Calculated properties

r²SCAN gives Ba₅MgS₆ (C2/m, #12) a computed smallest direct gap of 2.680 eV.
r2SCAN+SOC predicts that ordered Hf₀.₅Ti₀.₅C (Pmmn, #59) has a volume of 11.3 Å³ per atom.
HSE06 gives NaCdAs (F4̄3m, #216) a computed smallest direct gap of 0.260 eV.
PBE0 predicts that Sc₂InAlN₄ (Pm, #6) has a lowest optical phonon at the zone centre (negative if imaginary) of 121.7 cm⁻¹.
GGA-PBEsol gives Ti2Mg (C2/m) a lattice constant a of 3.979 Å, a lattice constant b of 3.989 Å, a lattice constant c of 7.211 Å, a density of 3.623 g/cm³, a mean distance to the nearest neighbour of 2.786 Å and a mean distance from Mg to its 4 nearest neighbours of 2.817 Å.
Experiment gives LuCuSi (P63/mmc) a volume of 17.33 Å³/atom (diffraction). r2SCAN+SOC gives LuCuSi (P63mc) a volume of 17.0 Å³ per atom.
HSE06 predicts that CdZn₄Se₄Te (R3m, #160) (+1.6% biaxial strain in the (11-20) plane) has a computed band gap of 0.47 eV.
HISS gives In₆P₃As₂Sb (P4̄m2, #115) a computed smallest direct gap of 0.878 eV.